When Li2 Se3 Zr1 (C2/m, no. 12) is calculated with PET-OMAD-S (machine-learned potential), the volume is 19.9 Å3/atom.
When theta-Al2O3 is calculated with r²SCAN, the volume is 9.4 Å3/atom. In experiments on it, the volume is 9.37 Å³/atom (diffraction).
When chalcopyrite BeSiN2 (I-42d) (+1% biaxial strain in the (110) plane) is calculated with PBEsol, the volume is 8.5 Å3/atom. In the lab, unstrained BeSiN2 (Pna21) shows a volume of 8.36 Å³/atom (diffraction).
When CdAlAsSe (R3m) (-2% biaxial strain in the (0001) plane) is calculated with PBEsol, the volume is 24.5 Å3/atom.